Calculated properties

1. Zn4CdSe4Te (R3m, rhombohedral), +0.8% (11-20) biaxial strain: DFT-r2SCAN (remark: doubtful: the gap is so narrow that the bands may be crossed or inverted) calculated bandgap energy 0.14 eV
2. AlGa3Ca (I4mm, tetragonal), under an applied pressure of 2 GPa: r²SCAN-L electronic DOS in a window of about ±0.2 eV centered on the Fermi energy 0.179 states/eV per atom
3. V3Si2Ge4 (C2, monoclinic): DFT-PBEsol aggregate compressional wave velocity VP 7.010 km/s, polycrystalline transverse sound velocity 4.351 km/s, θD from elastic constants 598.1 K
4. CoIrRuNb (Pmmm, orthorhombic), +1.6% (001) biaxial strain: DFT-PBEsol (remark: without LO-TO splitting) top zone-centre optical mode 202 cm-1
5. CdSnAsSb (I212121): DFT-PBEsol E_f -0.02 eV atom⁻¹
6. SnO2 (P21): DFT-PBEsol cell volume per atom 22.0 Å^3/atom [observed: SnO2 (P42/mnm): volume = 11.97 Å³/atom (diffraction)]
7. PtHfS2Se2 (C2/m, monoclinic): DFT-HSE06 (remark: doubtful: it includes the strain energy of another functional's geometry) E_f -1.00 eV atom⁻¹
8. Ge5Si2C (P3m1, trigonal): DFT-PBEsol lowest Γ-point phonon frequency excluding acoustic modes (imaginary reported as negative) 57.54 cm-1
9. TiZrCrMo3 (R3m): DFT-HSE06 cell volume per atom 16.5 Å^3/atom
10. SnZnPb2Se4 (P2/m, monoclinic): DFT-r2SCAN Zn-site bond length averaged over the 6 nearest neighbours 2.799 angstrom
11. Ni2CoFe3Ge2 (Fmmm, orthorhombic): PET-OMat-S (machine-learned potential) cell volume per atom 11.8 Å^3/atom
12. CuBeP (R-3m, rhombohedral): DFT-PBEsol θD from elastic constants 508.1 K